## monoclinic Ba2V2Te2O11 in P21/m
vdW-DF-cx results
V/N: 15.9 Å³/atom
experiment: volume = 16.18 Å³/atom (293 K, diffraction)

## orthorhombic TiB in Pnma
DFT-PBEsol results
lattice constant a: 6.058 Å
lattice parameter b: 3.033 Å
lattice parameter c: 4.527 Å
experiment: a = 6.12, b = 3.06, c = 4.56 Å (diffraction, on the paper's own axes)

## orthorhombic K3Cu3Th2S7 in Cmcm, with r2SCAN cell and atomic positions
DD-RSH-CAM with spin-orbit coupling results
calculated minimum direct energy gap: 3.11 eV
experiment: optical gap = 2.49 eV (at an unstated temperature, by optical spectroscopy)

## tetragonal Be4B in P4/nmm
revPBE results
bulk modulus K: 134 GPa
experiment: bulk modulus = 123 GPa (298 K, adiabatic)